First-principles data

crystal & space group & system & theory & remark & result & lab value \\
\hline
orthorhombic SrCu$_{2}$SiTe$_{4}$ & I222 & - & rev-vdW-DF2 & doubtful: it includes the strain energy of another functional's geometry & heat of formation -0.38 eV atom⁻¹ & - \\
Hf4AlCN4 & I4mm & - & MACE-MPA-0 (machine-learned potential) & - & lowest zone-center optical phonon frequency (negative if imaginary) -194.3 cm^-1 & - \\
trigonal MgPbZn$_{4}$Te$_{6}$ & P3m1 & - & GGA-PBEsol & - & direction-averaged hole mass m$_{h}$ (harmonic mean) 0.357 m_e & - \\
hexagonal CsRbNiC$_{2}$ & P$\bar{6}$m2 & - & MS0 & doubtful & direction-averaged hole mass m$_{h}$ (harmonic mean) 0.802 m_e & - \\
orthorhombic KCNSe & Pbcm & - & r2SCAN+rVV10 & doubtful: it includes the strain energy of another functional's geometry & heat of formation -0.44 eV atom⁻¹ & - \\
orthorhombic Hf$_{3}$GaC & Cmcm & - & PET-OMat-S (machine-learned potential) & - & isotropic shear modulus μ (Hill approximation) 92.09 GPa; Hill Young's modulus E$_{H}$ 228.2 GPa; ν$_{H}$ 0.239; aggregate compressional wave velocity V$_{P}$ 4.732 km s⁻¹; isotropic aggregate V$_{S}$ 2.771 km s⁻¹; Debye temperature from elastic constants 355.1 K & - \\
monoclinic KrF$_{3}$ & P2$_{1}$/c & at 1.5 GPa & r2SCAN+D3(BJ) & - & maximum first-shell F–neighbour separation r$_{max}$ 1.897 angstrom; relative volume change -7.547 % & - \\
cubic Ag$_{7}$In & Fm$\bar{3}$m & - & LAK & doubtful: it includes the strain energy of another functional's geometry & heat of formation 0.04 eV atom⁻¹ & - \\
monoclinic silicon & C2/m & - & GFN1-xTB (tight binding) & - & volume per atom 22.9 Å^3/atom & Si (Fd-3m): volume 20.02 Å³/atom (298 K, diffraction) \\
tetragonal Zr2V4TaMoGe4 & I4mm & - & AM05 & - & near-Fermi-level density of states (DOS, window half-width ≈ 0.4 eV) 0.568 states/eV per atom & - \\
trigonal NiPd$_{3}$InBi & P3m1 & - & MACE-MPA-0 (machine-learned potential) & - & heat of formation -0.22 eV atom⁻¹ & - \\
Rh6SnPb & C2/m & Cmmm order & PET-OMAD-S (machine-learned potential) & - & volume per atom 15.1 Å^3/atom & - \\
ilmenite-type ZnSiO3 & R-3 & -1% biaxial strain in the (10-10) plane & SG4 & - & m$_{e}$* 0.35 m_e & - \\
rhombohedral TiMnO$_{3}$ & R3c & -0.8% biaxial strain in the (0001) plane & LDA & - & largest local magnetic moment (spin contribution) 4.533 μ_B & unstrained TiMnO3 (R3c): ordered moment 3.9 μB (for Mn, 2 K, neutron diffraction) \\
cubic calcium hexaboride & Pm$\bar{3}$m & - & r²SCAN & - & isotropic shear modulus μ (Hill approximation) 92.04 GPa; Hill Young's modulus E$_{H}$ 230.4 GPa; elastic modulus C$_{11}$ 451.8 GPa; elastic modulus C$_{12}$ 6.31 GPa; elastic modulus C$_{44}$ 46.00 GPa; ν$_{H}$ 0.252 & Young's modulus 451.11 GPa (293 K) \\
monoclinic ZnScAlSe$_{2}$Te$_{2}$ & C2 & - & r²SCAN & - & m$_{e}$* 0.52 m_e & - \\